DFT results

* MoW<sub>4</sub>V<sub>3</sub>Zr<sub>2</sub> in Cmm2, +2% uniaxial strain parallel to [010]: r2SCAN meta-GGA maximum distance from V to its first-shell neighbors 3.137 Å, mean transverse strain ε<sub>trans</sub> -0.591 %
* low cristobalite (SiO<sub>2</sub>), applied [110]–[001] shear of +0.75%: non-SCC DFTB (tight binding) (remark: without LO-TO splitting) ω<sub>max</sub>(Γ) 1179 cm^-1 [experimental value: unstrained SiO2 (P41212): highest zone-centre phonon = 1196 cm⁻¹ (powder, infrared spectroscopy)]
* CuSe in P6<sub>3</sub>mc: DFT (PBE) volume per atom 20.9 Å³ per atom [experimental value: CuSe (P63/mmc): volume = 19.31 Å³/atom (diffraction)]
* Mo<sub>5</sub>Nb in Cmmm: RPBE near-Fermi-level density of states (DOS, window half-width ≈ 0.2 eV) 0.553 states/eV per atom
* SnHf<sub>4</sub>O<sub>10</sub> in C2/m: MACE-MPA-0 (machine-learned potential) volume per atom 11.0 Å³ per atom
* In<sub>2</sub>S<sub>3</sub> in R-3c, (10-10)-plane biaxial strain: +2%: PBE0@PBE (remark: doubtful: the step to a band edge, which was taken from another method's bands, may not hold here) calculated min. direct gap 1.651 eV [experimental value: unstrained In2S3 (β, tetragonal, spinel type, I41/amd): smallest direct gap = 2.03 eV]
* HfO2 in Pca21, -2% uniaxial strain along [100]: DFT (PBEsol) calculated min. direct gap 4.577 eV [experimental value: unstrained HfO2 (monoclinic, P21/c): smallest direct gap = 5.61 eV (powder, 300 K, diffuse reflectance)]
* Al<sub>8</sub>Te<sub>2</sub>Se<sub>5</sub>S, sheet: LAK electron affinity 3.51 eV
* Ti<sub>2</sub>SrBaO<sub>6</sub> in Fm-3m, -3% uniaxial strain parallel to [111]: rigid-ion Morse (force field) lowest optical phonon frequency at Γ (imaginary shown as negative) 128.9 cm^-1
* ordered Mg<sub>0.8</sub>Zn<sub>0.2</sub>Se in C2/m: MACE-MPA-0 (machine-learned potential) lowest optical phonon frequency at Γ (imaginary shown as negative) 55.18 cm^-1
* NiRu<sub>7</sub> in P4/mmm: vdW-DF near-Fermi-level density of states (DOS, window half-width ≈ 0.2 eV) 1.927 states/eV per atom
* SnZrCa<sub>2</sub>O<sub>6</sub> in P4/mmm: revPBE (remark: without LO-TO splitting) ω<sub>max</sub>(Γ) 780 cm^-1
* In<sub>2</sub>CuAgSe<sub>4</sub> in Ama2: PET-OMat-S (machine-learned potential) K<sub>0</sub> 47 GPa
* NiCoSi<sub>2</sub> in P4/mmm, (100)-plane biaxial strain: -1.2%: DFT (PBEsol) c lattice constant 5.478 Å, density 6.799 g cm⁻³, mean distance to the closest neighbouring atom 2.391 Å, minimum first-shell coordination distance d<sub>min</sub> of Co 2.384 Å, maximum distance from Co to its first-shell neighbors 2.384 Å, strain component in the direction normal to (100) 2.017 %
* SnPbBr<sub>6</sub> in R3: PBE+D3(BJ) lowest optical phonon frequency at Γ (imaginary shown as negative) 28.36 cm^-1, ⟨ε<sub>∞</sub>⟩ 4.617, long-wavelength refractive index n<sub>∞</sub> averaged over polarisation directions 2.149
* ZnSe in P6<sub>3</sub>/mmc: PBE+D3(BJ) E<sub>f</sub> -0.41 eV atom⁻¹ [experimental value: ZnSe (F-43m): formation enthalpy = -160 kJ/mol (298 K, thermochemical tables)]
* ZrTaSi<sub>2</sub> in R-3m, +2% (0001) biaxial strain, out-of-plane dimension fixed: WC DOS at the Fermi level 0.609 states/eV per atom
* Al<sub>2</sub>AgCo<sub>2</sub>Ni in P-4m2, in the unit cell of NiCo<sub>2</sub>CuAl<sub>2</sub>: DFT-LDA net magnetization 0.48 μB/atom
* hexagonal BN, applied [11-20]–[1-100] shear of +0.75%: rev-vdW-DF2 mean distance to the closest neighbouring atom 1.446 Å, minimum first-shell coordination distance d<sub>min</sub> of N 1.446 Å, maximum distance from N to its first-shell neighbors 1.452 Å
* GaAgSSe, sheet, in the unit cell of InGaSSe: DFT-LDA (remark: doubtful) work function Φ 5.50 eV
* Mn2CoNi in Fm-3m, at 6 GPa: DFT-LDA near-Fermi-level density of states (DOS, window half-width ≈ 0.2 eV) 1.524 states/eV per atom, electron spin polarization in an energy window around E<sub>F</sub> 8.00 %, max. atomic spin moment m<sub>s</sub> 2.751 Bohr magnetons
* NbCrSi in P-62m, +1.6% uniaxial strain along [11-20]: DFT (PBEsol) near-Fermi-level density of states (DOS, window half-width ≈ 0.2 eV) 0.524 states/eV per atom, strain energy E<sub>s</sub> 2.923 meV atom⁻¹, longitudinal stress in uniaxial tension (+) or compression (−) 4.412 GPa
* NbLaBa<sub>2</sub>O<sub>6</sub> in C2/m: RPBE calculated band gap 3.03 eV
* ordered Hf<sub>1.5</sub>Zr<sub>0.5</sub>N in Amm2, pressure: 5 GPa: DFT (PBEsol) near-Fermi-level density of states (DOS, window half-width ≈ 0.2 eV) 0.427 states/eV per atom
* LaScGaN3 in I4mm, on the lattice of YScGaN3: DFT (PBEsol) mean distance to the closest neighbouring atom 2.046 Å, average La-site bond length (6 nearest neighbors) 2.378 Å
* ordered Hf<sub>0.75</sub>Ti<sub>0.25</sub>O<sub>2</sub> in I-42m: DFT (PBE) lowest optical phonon frequency at Γ (imaginary shown as negative) 51.12 cm^-1
* ZrAl<sub>2</sub>CaO<sub>6</sub> in R32: HSE06@PBE calculated band gap 5.60 eV
* Ni<sub>2</sub>PdPt<sub>3</sub>Fe<sub>2</sub> in Pmm2, -2.4% uniaxial strain parallel to [001]: DFT (PBE) calculated band gap 0.00 eV
* MnAu in Pm-3m, in the unit cell of VMn: PET-OMat-S (machine-learned potential) elastic tensor component C<sub>11</sub> 418.2 GPa, elastic tensor component C<sub>12</sub> 453.4 GPa, elastic tensor component C<sub>44</sub> 254.1 GPa
* Ga<sub>2</sub>Cs<sub>2</sub>Br<sub>3</sub>Cl<sub>3</sub> in Fmm2: revTPSS E<sub>f</sub> -1.36 eV atom⁻¹
* Cd3MnTe4 in Pmm2: DFT (PBE) electron band mass 0.13 m₀
* Ni<sub>6</sub>FeMn in Cmmm, (001)-plane biaxial strain: +3%: MACE-MPA-0 (machine-learned potential) volume per atom 11.6 Å³ per atom